B3PW91 gives InMgRbBr₆ (P312) a volume of 37 Å³ per atom.
HSE06 gives B35 iron germanide (-3.6% [11̄00] uniaxial strain) a volume of 15 Å³ per atom. In experiments on unstrained FeGe (P213), the volume is 12.89 Å³/atom (diffraction).
r²SCAN+rVV10 predicts that InK₂RbCl₄ (P2/m) has a volume of 32 Å³ per atom.
r2SCAN gives In₃P₂As (P3̄m1) (-0.5% [0001] uniaxial strain) a volume of 21 Å³ per atom.
HSE06 predicts that Rb₃CsSe₂ (P4̄m2) has a volume of 45 Å³ per atom.
PET-OMat-S+D3(BJ) (machine-learned potential) predicts that BaNa₄P₂ (R3̄m) has a volume of 24 Å³ per atom.
r²SCAN+D3(BJ)-ATM predicts that GaHg₂CsSe₄ (I222) has a volume of 32 Å³ per atom.
PBEsol gives In2ZnSiN4 (Pm) a volume of 13 Å³ per atom.
PET-OMat-S (machine-learned potential) gives rock-salt zirconium nitride (-1.2% [001] uniaxial strain) a volume of 12 Å³ per atom. In the lab, unstrained ZrN (Fm-3m) shows a volume of 11.99 Å³/atom (diffraction).
MS-B86bl gives Cu₄ZnRh (F4̄3m) a volume of 12 Å³ per atom.
r2SCAN predicts that Mg5SSe4 (Immm) (+2.4% uniaxial strain along [010]) has a volume of 20 Å³ per atom.
MACE-MPA-0 (machine-learned potential) predicts that Ba2AuO2Cl (R-3m) (+2% biaxial strain in the (11-20) plane) has a volume of 28 Å³ per atom.